First-principles data

Rh2Cu (space group P-3m1) by r2SCAN -> volume per atom 13.1 Å^3/atom
tetragonal CsBeP (space group P4/nmm) by r2SCAN -> volume per atom 32.3 Å^3/atom
monoclinic Th2S3 (space group C2/m) by r²SCAN+rVV10 -> volume per atom 27.1 Å^3/atom [measured: Th2S3 (Pnma): volume 23.61 Å³/atom (diffraction)]
Mn9FeCo8Al18 (space group C2/m) by PBEsol -> volume per atom 11.9 Å^3/atom
Ba15FeP48 (space group P1) by r²SCAN+rVV10 -> volume per atom 24.7 Å^3/atom
ZrFe2Si2 (space group Pbcm) by r2SCAN -> volume per atom 13.5 Å^3/atom
cubic AuBe2 (space group Fd-3m) by r²SCAN+rVV10 -> volume per atom 10.9 Å^3/atom
Ho3CoO6 (space group Cmc21) by r²SCAN+rVV10 -> volume per atom 12.9 Å^3/atom